First-principles data

formula  symmetry  case  experiment  functional  remark  result
Ba<sub>2</sub>Pt  -  thin (11-20)-oriented layer, around 9 angstroms thick, outermost platinum swapped out for palladium  -  PBEsol  -  work function 2.34 eV
rhombohedral V<sub>3</sub>Ru<sub>3</sub>Ga<sub>2</sub>  R3m  (11-20) surface plane, d<sub>slab</sub> = 10.5 Å  -  r2SCAN  -  surface energy 2.44 J/m2
trigonal Mo<sub>3</sub>MnAl<sub>2</sub>C<sub>2</sub>  P3m1  (11-20) surface plane, d<sub>slab</sub> = 7.4 Å  -  HSE06  -  calculated band gap 0.00 eV
tetragonal Ba<sub>3</sub>In<sub>2</sub>O<sub>4</sub>S<sub>2</sub>  I4/mmm  neutral V<sub>O</sub> defect, 33-atom cell, chemical potentials of the pure elements  -  SevenNet-l3i5 (machine-learned potential)  -  formation energy 2.92 eV
NiSiSe  -  thin (100)-oriented layer, around 8 angstroms thick, outermost selenium swapped out for sulfur  -  MGGAC  -  calculated band gap 0.16 eV
monoclinic Fe<sub>2</sub>Pt<sub>4</sub>Ni<sub>3</sub>  C2/m  (100) surface plane, d<sub>slab</sub> = 7.8 Å  -  PBEsol  -  work function 4.66 eV
orthorhombic Cr<sub>2</sub>AlB<sub>2</sub>  Cmmm  (100) surface plane, d<sub>slab</sub> = 4.4 Å  -  PBEsol  -  mean distance to the nearest neighbour 1.997 Å; distance between the film's outermost nuclei 2.919 Å; shortest distance between two atoms 1.722 Å
tetragonal Ir<sub>3</sub>Co  I4/mmm  (100) surface plane, d<sub>slab</sub> = 3.7 Å  -  HSE06  -  magnetic moment 1.17 μB/atom
tetragonal Ti<sub>2</sub>FePtSb<sub>2</sub>  I-42d  (110) surface plane, d<sub>slab</sub> = 6.4 Å  -  HISS  -  electron affinity 3.97 eV
tetragonal Pt<sub>5</sub>GaAs  P4/mmm  Sn<sub>As</sub> defect, 1 out of 4  -  r2SCAN+D3(BJ)-ATM  -  density of states within about 0.4 eV of the Fermi level 0.283 states/eV per atom
trigonal CaScPt<sub>2</sub>Ga<sub>2</sub>  P-3m1  -  -  HSE06  -  density of states within about 0.4 eV of the Fermi level 0.461 states/eV per atom
cubic Cu<sub>4</sub>ZnSn  F-43m  -  -  HSE06  -  density of states within about 0.4 eV of the Fermi level 0.214 states/eV per atom
PbSb2O6-type MnSb<sub>2</sub>O<sub>6</sub>  -  -  saturation moment per atom 0.5444 μB (powder, in a saturating field, 2.4 K, pulsed-field magnetisation up to 25 T)  HSE06  -  magnetic moment 0.56 μB/atom
tetragonal VIr  -  Ge<sub>Ir</sub> defect, 1 out of 16  -  r2SCAN  -  substitution energy 0.33 eV
orthorhombic Au<sub>3</sub>Sn<sub>2</sub>  Fdd2  (100) surface plane, d<sub>slab</sub> = 8.6 Å  -  PBEsol  -  work function 4.44 eV
orthorhombic VZnPt<sub>7</sub>  Imm2  -  -  HISS  -  density of states within about 0.4 eV of the Fermi level 0.463 states/eV per atom; energy of mixing from VZn8 and VPt8 in the I4/mmm structure -159.2 meV/atom
orthorhombic In<sub>4</sub>HgSe<sub>3</sub>  Pmn2<sub>1</sub>  neutral V<sub>In</sub> defect (site 1 of 3), supercell size: 32 atoms  -  r2SCAN  -  density of states within about 0.4 eV of the Fermi level 0.224 states/eV per atom
KLi2LuSb2  #164  substitutional Ti impurity at the Lu site (Ti(Lu)), 1/4 substitution  -  r2SCAN  doubtful: the moment doesn't fit the electron count, so bands are partly filled on this k-mesh  calculated widest gap near the Fermi level 0.482 eV; calculated gap between filled and empty levels 0.000 eV
tetragonal Fe<sub>2</sub>Co<sub>3</sub>Pt<sub>5</sub>  P4/mmm  -  -  PET-OMat-S (machine-learned potential)  -  bulk modulus 168 GPa
monoclinic La<sub>4</sub>Cu<sub>8</sub>As<sub>5</sub>P  C2  -  -  PBEsol  -  volume 18.5 Å³/atom
monoclinic Ti<sub>4</sub>TaRu  C2/m  (010) surface plane, d<sub>slab</sub> = 6.7 Å  -  HSE06  -  calculated band gap 0.00 eV
trigonal Ba<sub>3</sub>YFe<sub>2</sub>O<sub>9</sub>  P-3m1  neutral V<sub>Ba</sub> defect (site 1 of 2), supercell size: 30 atoms  -  HSE06  -  density of states within about 0.4 eV of the Fermi level 0.122 states/eV per atom; spin polarisation near the Fermi level 31.80 %; net spin moment of the cell 13.97 μB; largest spin moment on one atom 3.306 μB
tetragonal Ba<sub>8</sub>Ca  I4/mmm  (100) surface plane, d<sub>slab</sub> = 6.4 Å  -  HSE12s  -  calculated band gap 0.00 eV
gamma-TiAl  P4/mmm  Lu<sub>Ti</sub> defect, 1 out of 16  -  r2SCAN  -  density of states within about 0.4 eV of the Fermi level 0.813 states/eV per atom
monoclinic NbMo<sub>3</sub>As<sub>6</sub>  Cm  neutral B<sub>i</sub> defect, 30-atom cell, chemical potentials of the pure elements  -  MACE-MPA-0 (machine-learned potential)  -  formation energy 0.51 eV
trigonal VMo<sub>3</sub>Ga<sub>2</sub>C<sub>2</sub>  P3m1  neutral Vac<sub>C</sub> defect (next to 6 Mo), 32-atom cell, chemical potentials of the pure elements  -  optB88-vdW  doubtful: it includes the strain energy of another functional's geometry  formation energy -0.05 eV
Cd3Hg2SeTe4  R3m  neutral Cd vacancy (next to 4 Te), 40-atom cell, from the pure elements  -  SOGGA  doubtful: it includes the strain energy of another functional's geometry  formation energy 2.39 eV
In5Ga3As8  Pmm2  -  -  r2SCAN  -  lattice constant a 4.196 Å; lattice constant b 8.392 Å; lattice constant c 11.91 Å
thortveitite-type Ca<sub>2</sub>As<sub>2</sub>O<sub>7</sub>  -  -  -  WC  -  calculated widest gap near the Fermi level 3.684 eV; calculated gap between filled and empty levels 3.684 eV
tetragonal PdCu<sub>8</sub>  I4/mmm  (100) surface plane, d<sub>slab</sub> = 3.8 Å  -  HISS  -  calculated band gap 0.00 eV
monoclinic MnPt<sub>4</sub>Fe<sub>2</sub>Co<sub>3</sub>  P2/m  -  -  r2SCAN  doubtful: it includes the strain energy of another functional's geometry  formation energy -0.21 eV/atom
MnFe2Ni2  R-3m  (0001) surface, 8.0 Å film  -  HSE06  -  density of states within about 0.2 eV of the Fermi level 0.226 states/eV per atom; spin polarisation near the Fermi level 13.02 %; largest spin moment on one atom 4.051 μB